Calculated properties

## H₈N₂S₂Si₄ [C2/c], (100)-plane biaxial strain: -3%, cell clamped out of plane
LDA results
remark: doubtful
harmonic average of the effective mass of holes over crystal directions: 3.981 m0

## Hf2VSSe5 [P3m1]
rev-vdW-DF2 results
N(E) within ~0.2 eV of EF: 0.344 states/eV per atom
spin polarisation near the Fermi level: 72.52 %
largest atomic spin magnetic moment: 1.259 μ_B

## NbVB6 [Cm]
GGA-PBEsol results
enthalpy of formation: -0.5 eV atom⁻¹

## Ge₂K₂Se₅ [P2₁/c]
PBEsol+D3 results
average electron effective mass: 0.36 m0

## C₂N₃Si₃Ta₂ [R3m], at 16 GPa
LDA results
N(E) within ~0.2 eV of EF: 0.186 states/eV per atom

## I₆K₂PbSr [Fm3̄m]
LDA results
calculated band gap Eg: 2.8 eV

## MgO₄Sr [C2], (100) in-plane biaxial strain of +1%
AM05 results
average electron effective mass: 1.43 m0

## CO2 [P42/mnm], at 3 GPa
LDA results
remark: without LO-TO splitting
ω_max(Γ): 2373 cm^-1
lab value: CO2 (alpha-CO2 (cubic), Pa-3): highest zone-centre phonon = 2344 cm⁻¹ (film, 65 K, infrared transmission spectroscopy)

## CdSe (cadmium selenide) [I4̄3m]
Stillinger-Weber (force field) results
cell volume per atom: 40 Å^3/atom
lab value: CdSe (P63mc): volume = 28.05 Å³/atom (diffraction)

## 2H-vanadium disulfide [P6₃/mmc], [11̄00]–[0001] shear strain: +2.4%
rev-vdW-DF2 results
magnetic moment per atom: 0.3 μB per atom

## K2CuCl3 [I4/mmm]
r²SCAN results
cell volume per atom: 26 Å^3/atom

## Al₅FeHf [P4/mmm], (110)-plane biaxial strain: -3.6%, cell clamped out of plane
r²SCAN results
remark: doubtful: the average over energy may be far from the value at the Fermi level itself, and can even change the other way
N(E) within ~0.2 eV of EF: 0.344 states/eV per atom

## CdMgO₆Zn₄ [P3]
MACE-MPA-0 (machine-learned potential) results
Voigt–Reuss–Hill shear modulus: 33.90 GPa
Hill-averaged Young's modulus: 92.60 GPa
elastic stiffness coefficient c11: 162.7 GPa
elastic stiffness coefficient c12: 96.32 GPa
elastic stiffness coefficient c13: 85.85 GPa
elastic stiffness coefficient c33: 174.1 GPa

## Mo₃Ru [P2₁/m]
r²SCAN results
enthalpy of formation: 0.2 eV atom⁻¹

## BaSrCa2Zn2N4 [Amm2]
r2SCAN0 results
calculated band gap Eg: 2.3 eV

## S₇Sn₃TeTi [Pm], using the ZrSn₃TeS₇ cell parameters
rev-vdW-DF2 results
N(E) within ~0.4 eV of EF: 0.193 states/eV per atom

## defect chalcopyrite manganese gallium selenide, +1% strain along [001], no Poisson relaxation
TPSS results
largest atomic spin magnetic moment: 4.299 μ_B
strain energy per atom: 0.318 meV atom⁻¹
longitudinal stress in uniaxial tension (+) or compression (−): 0.493 GPa
lab value: unstrained MnGa2Se4 (I-4): ordered moment = 4.8 μB (for Mn, neutron powder diffraction at 4.2 and 3 K)

## octahydridosilsesquioxane (H₂O₃Si₂)
rev-vdW-DF2 results
lowest photon energy hν with α ≥ 10 μm⁻¹: 7.044 eV
reflectivity at 589 nm: 5.769 %
optical constant n at 589 nm: 1.632
extinction coefficient at 589 nm: 0.000
optical constant n at 193 nm: 1.986
extinction coefficient at 193 nm: 0.001

## BaGa₆Ir [P4/mmm]
GGA-PBEsol results
cell volume per atom: 20 Å^3/atom

## TaW2S6 [Cm]
r2SCAN+D3(BJ) results
d_min(Ta–first shell): 2.436 Å
longest Ta bond length in the first coordination shell: 2.467 Å

## AgCs₂F₆Rb [Fm3̄m]
LDA results
enthalpy of formation: -2.4 eV atom⁻¹

## BaH₄O₄P₂ [Ccce], uniaxial [001] strain of +0.5%
r2SCAN+D3(BJ) results
cell volume per atom: 13 Å^3/atom
lab value: unstrained BaH4O4P2 (Ccce): volume = 13.64 Å³/atom (296 K, diffraction)

## Al₄InN₁₂Sc₆Y [Cm]
r2SCAN+rVV10 results
calculated minimum direct energy gap: 2.964 eV

## YBrClI [P-1], -1% uniaxial strain along [010]
HSE06+D3(BJ) results
calculated minimum direct energy gap: 3.496 eV
harmonic average of the effective mass of holes over crystal directions: 0.738 m0

## Bi₃Ga₄N [Pm3̄m]
r²SCAN results
enthalpy of formation: 0.7 eV atom⁻¹

## Sn2PSe2 [R-3m], +0.8% uniaxial strain along [11-20]
r2SCAN+D3(BJ) results
mean transverse normal strain: -0.239 %

## TaOsAgO6 [P312]
OFR2 results
magnetic moment per atom: 0.2 μB per atom

## FrRb₂Te₄V [I4̄2m]
PET-MAD-S 1.6 (machine-learned potential) results
remark: without LO-TO splitting
ω_max(Γ): 309 cm^-1

## Cu₂ZnGeS₄ (CZGS) [Aem2]
M08-HX results
calculated band gap Eg: 4.8 eV
lab value: Cu2ZnGeS4 (wurtz-stannite, Pmn21): band gap = 2.25 eV (direct)

## Ba2IrO6 [Fm-3m], +4.5% biaxial strain in the (110) plane, other dimensions held
TM results
calculated band gap Eg: 0.0 eV

## HfCr4Al3 [P4/mmm], on the lattice of TaCr4Al3
GGA-PBEsol results
N(E) within ~0.2 eV of EF: 0.749 states/eV per atom
spin polarisation near the Fermi level: -10.66 %
largest atomic spin magnetic moment: 2.402 μ_B
atomic orbital magnetic moment (most magnetic element): -0.030 μ_B

## BaIrO₆Pt [P312], (0001) in-plane biaxial strain of +0.5%
HSE results
a: 5.286 Å
c lattice constant: 5.702 Å
density: 7.469 g/cm^3
nearest-neighbor distance averaged over all atoms: 2.028 Å
d_min(Pt–first shell): 2.001 Å
longest Pt bond length in the first coordination shell: 2.001 Å